DFT results

MoIr3 (P63/mmc) (+0.75% biaxial strain in the (0001) plane) was studied in r²SCAN-L, where its computed band gap equals 0.0 eV. Within PBEsol+U+SOC, PrPdSn (P-62m) is found to have a density of states within about 0.2 eV of the Fermi energy of 0.296 states/eV per atom, a maximum spin magnetic moment on a single atom of 1.906 μ_B and a highest atom-resolved orbital moment m_L in absolute value of 0.846 μ_B. Within r2SCAN, Sr3HgF8 (Pm-3m) is found to have a formation energy from the elements of -3.6 eV atom⁻¹. Within PBEsol, Mo2IrRh (P4/mmm) (+0.8% biaxial strain parallel to (001)) (remark: without LO-TO splitting) is found to have a highest Γ-point phonon frequency of 200 1/cm. Hf2GeS4Se2 (Cm) (-0.5% uniaxial strain along [010]) was studied in r²SCAN+D3(BJ) (remark: doubtful: two programs disagree under rVV10), where its maximum first-shell S–neighbour separation r_max equals 2.557 Å. Within r2SCAN, Ti6IrSb (Pm-3) is found to have a density of states within about 0.4 eV of the Fermi energy of 1.129 states/eV per atom, a highest zone-center phonon frequency of the computed cell of 325.8 1/cm and an enthalpy of mixing ΔH_mix from the Pm-3n end members Ti3Ir and Ti3Sb of 0.905 meV per atom. Within LDA, Y2SnSe4 (C2/m) is found to have a bulk modulus K of 47 GPa. BaZnGaSn2 (I-4m2) was studied in SCAN+rVV10, where its density of states within about 0.2 eV of the Fermi energy equals 0.205 states/eV per atom. Within HISS, YMn2Ge2 (I4/mmm) (remark: without LO-TO splitting) is found to have a highest Γ-point phonon frequency of 257 1/cm. Measurements on In3AlP4 (alloy, P63mc) find a band gap of 2.05 eV (nanostructure, 300 K, cathodoluminescence). Within PBEsol, In3AlP4 (Pm) is found to have a computed direct band gap of 1.110 eV. Within MACE-MPA-0 (machine-learned potential), LaPdNiP2 (I-4m2) is found to have a formation energy from the elements of -1.0 eV atom⁻¹. Measurements on unstrained SiS2 (bulk chain structure of edge-sharing tetrahedra, Ibam) find a highest zone-centre phonon of 630 cm⁻¹ (Raman). Within MACE-MPA-0+D3(BJ) (machine-learned potential), CdI2-type SiS2 (P-3m1) (+1.5% biaxial strain in the (0001) plane) (remark: without LO-TO splitting) is found to have a highest Γ-point phonon frequency of 477 1/cm. When unstrained SnS2 (CdI2 type (C6), P-3m1) is measured, the smallest direct gap is 2.88 eV (direct transition, optical absorption). Within RS-DDH, SnS2 (Fd-3m) (uniaxial ε_[001] = -3.6%, ε_⊥ = 0) is found to have a computed direct band gap of 2.179 eV. rutile-type WO2 (-0.5% biaxial strain parallel to (100)) was studied in r2SCAN, where its computed band gap equals 0.0 eV. GaAlSSe2 (Cc) (-1.5% biaxial strain parallel to (001)) was studied in HSE06, where its computed band gap equals 3.3 eV. Within r2SCAN, In3Al2Sb2As3 (R3m) (uniaxial ε_[1-100] = +2%, ε_⊥ = 0) (remark: without LO-TO splitting) is found to have a highest Γ-point phonon frequency of 352 1/cm. ScBiSbInO6 (R3) (pressurized to 6 GPa) was studied in r2SCAN (remark: without LO-TO splitting), where its highest Γ-point phonon frequency equals 696 1/cm. Y2Zn (I4/mcm) was studied in TM (remark: doubtful: it includes the strain energy of another functional's geometry), where its formation energy from the elements equals -0.1 eV atom⁻¹. CaAg4P2 (Cmmm) was studied in r2SCAN, where its computed band gap equals 0.0 eV. NbAu3 (P4/mmm) was studied in HISS (remark: without LO-TO splitting), where its highest Γ-point phonon frequency equals 202 1/cm. PdCuGa2 (P4/mmm) was studied in MACE-MPA-0 (machine-learned potential), where its cell volume per atom equals 14 Å3/atom. K2Na2STe (P4mm) was studied in HLE17, where its electron effective mass m* equals 0.35 m₀. GaAl4As4Sb (I-4m2) was studied in PBEsol, where its polycrystalline transverse sound velocity equals 2.996 km s⁻¹ and its Debye temperature from elastic constants equals 344.0 K. Within PBEsol, PdRuGe (P6_3/mmc) (remark: doubtful) is found to have an intraband plasma energy for polarisation parallel to the basal plane of 3.823 eV.